h-BN (space group P6₃/mmc), under 2 GPa pressure
functional: rev-vdW-DF2
lowest optical phonon at the zone centre (negative if imaginary): 45.54 cm⁻¹

GaAlNSb (space group Pmm2)
functional: DFT-PBE
lowest optical phonon at the zone centre (negative if imaginary): 97.09 cm⁻¹

Eu₆AgIn (space group P6̄m2)
functional: PET-OMat-S (machine-learned potential)
lowest optical phonon at the zone centre (negative if imaginary): -32.45 cm⁻¹

Na₂ZnSiO₄ (space group C222₁)
functional: MACE-MPA-0+D3(BJ) (machine-learned potential)
lowest optical phonon at the zone centre (negative if imaginary): 37.64 cm⁻¹

InSbSTe₂ (space group R3m)
functional: PBE+D3(BJ)
lowest optical phonon at the zone centre (negative if imaginary): 40.80 cm⁻¹

In₂TeSe (space group R3m)
functional: DFT (LDA)
lowest optical phonon at the zone centre (negative if imaginary): 36.33 cm⁻¹

InGaSe₂, sheet
functional: DFT-PBE
lowest optical phonon at the zone centre (negative if imaginary): 44.48 cm⁻¹

Al₂InN₃ (space group I4/mmm)
functional: DFT-PBEsol
lowest optical phonon at the zone centre (negative if imaginary): 162.1 cm⁻¹

NiAs-type BaO (space group P63/mmc), +1% biaxial strain in the (0001) plane, other dimensions held
functional: DFT-PBE
lowest optical phonon at the zone centre (negative if imaginary): 71.01 cm⁻¹
mean electronic relative permittivity: 4.468
long-wavelength refractive index (mean over directions): 2.114
birefringence (extraordinary less ordinary index): 0.051
lab value: unstrained BaO (Fm-3m): electronic permittivity 3.83, refractive index 1.9 (at 589 nm)

Pb3C2Ge (space group Imm2)
functional: PBE+D3
lowest optical phonon at the zone centre (negative if imaginary): 43.58 cm⁻¹

AuInSn₂ (space group P3̄m1)
functional: PET-OMat-S (machine-learned potential)
lowest optical phonon at the zone centre (negative if imaginary): 38.93 cm⁻¹

KNaH₂S₂ (space group Pm), -1.5% biaxial strain parallel to (001)
functional: DFT-r2SCAN
lowest optical phonon at the zone centre (negative if imaginary): 57.52 cm⁻¹
mean electronic relative permittivity: 2.915
long-wavelength refractive index (mean over directions): 1.707